According to HSEsol, filled skutterudite LaRu<sub>4</sub>Sb<sub>12</sub> (remark: perhaps far from converged in the k-mesh) has a G<sub>iso</sub> of 61.2 GPa, a polycrystalline Young's modulus E of 157 GPa, a polycrystalline Poisson's ratio ν of 0.280, a second-order elastic constant C<sub>11</sub> of 236 GPa, a second-order elastic constant C<sub>12</sub> of 60.3 GPa and a second-order elastic constant C<sub>13</sub> of 60.3 GPa. When LaRu4Sb12 (Im-3) is measured, the C11 is 167.6 GPa (single crystal, 77 K, ultrasound).

At the B3LYP level, Na<sub>3</sub>Li(SO<sub>4</sub>)<sub>2</sub>·6H<sub>2</sub>O (R3c, rhombohedral) shows a G<sub>iso</sub> of 15.1 GPa, a polycrystalline Young's modulus E of 38.8 GPa, a polycrystalline Poisson's ratio ν of 0.283, a second-order elastic constant C<sub>11</sub> of 52.2 GPa, a second-order elastic constant C<sub>12</sub> of 21.3 GPa and a second-order elastic constant C<sub>13</sub> of 17.1 GPa.

At the vdW-DF3-opt2 level, AlC<sub>3</sub>Ta<sub>4</sub> (P6<sub>3</sub>/mmc, hexagonal) shows a G<sub>iso</sub> of 152 GPa, a polycrystalline Young's modulus E of 378 GPa, a polycrystalline Poisson's ratio ν of 0.243, a second-order elastic constant C<sub>11</sub> of 465 GPa, a second-order elastic constant C<sub>12</sub> of 137 GPa and a second-order elastic constant C<sub>13</sub> of 146 GPa. Experimentally, it has a shear modulus of 132 GPa (β, 413 MAX phase), a Young's modulus of 324 GPa (β, 413 MAX phase) and a Poisson's ratio of 0.23 (β).

According to vdW-DF3-opt2, B<sub>6</sub>Gd (Pm-3m, cubic) has a G<sub>iso</sub> of 98.3 GPa, a polycrystalline Young's modulus E of 248 GPa, a polycrystalline Poisson's ratio ν of 0.261, a second-order elastic constant C<sub>11</sub> of 471 GPa, a second-order elastic constant C<sub>12</sub> of 23.5 GPa and a second-order elastic constant C<sub>13</sub> of 23.5 GPa. In experiments on it, the Young's modulus is 209 GPa (polycrystal, 96.7% dense), the C11 is 467 GPa (single crystal, 200 K, ultrasonic) and the C12 is 51 GPa (single crystal, 200 K, ultrasonic).

At the PBE0 level, Ti2SnC MAX phase (P63/mmc) shows a G<sub>iso</sub> of 111 GPa, a polycrystalline Young's modulus E of 267 GPa, a polycrystalline Poisson's ratio ν of 0.207, a second-order elastic constant C<sub>11</sub> of 311 GPa, a second-order elastic constant C<sub>12</sub> of 89.6 GPa and a second-order elastic constant C<sub>13</sub> of 66.8 GPa. Experimentally, it has a shear modulus of 83.9 GPa, a Young's modulus of 207.4 GPa and a Poisson's ratio of 0.24.

According to rev-vdW-DF2, chalcopyrite AgGaSe2 (I-42d) has a G<sub>iso</sub> of 14.9 GPa, a polycrystalline Young's modulus E of 41.0 GPa, a polycrystalline Poisson's ratio ν of 0.373, a second-order elastic constant C<sub>11</sub> of 70.6 GPa, a second-order elastic constant C<sub>12</sub> of 47.6 GPa and a second-order elastic constant C<sub>13</sub> of 47.0 GPa. Experiment gives it a C11 of 80.1 GPa (inelastic neutron scattering), a C12 of 51.6 GPa (inelastic neutron scattering) and a C13 of 52.6 GPa (inelastic neutron scattering).

According to B3LYP, hcp Re (P63/mmc) has a G<sub>iso</sub> of 174 GPa, a polycrystalline Young's modulus E of 449 GPa, a polycrystalline Poisson's ratio ν of 0.294, a second-order elastic constant C<sub>11</sub> of 647 GPa, a second-order elastic constant C<sub>12</sub> of 245 GPa and a second-order elastic constant C<sub>13</sub> of 203 GPa. Measurements on it find a shear modulus of 178.6 GPa, a Young's modulus of 462 GPa (hcp), a Poisson's ratio of 0.26 (hexagonal, polycrystal, derived from measured elastic moduli), a C11 of 616 GPa (single crystal), a C12 of 277 GPa (hexagonal, single crystal, 293 K, ultrasonic) and a C13 of 207.8 GPa (hexagonal, single crystal, 298 K).

According to rVV10, huanzalaite (MgO<sub>4</sub>W) has a G<sub>iso</sub> of 62.9 GPa, a polycrystalline Young's modulus E of 164 GPa, a polycrystalline Poisson's ratio ν of 0.305, a second-order elastic constant C<sub>11</sub> of 215 GPa, a second-order elastic constant C<sub>12</sub> of 97.8 GPa and a second-order elastic constant C<sub>13</sub> of 97.6 GPa.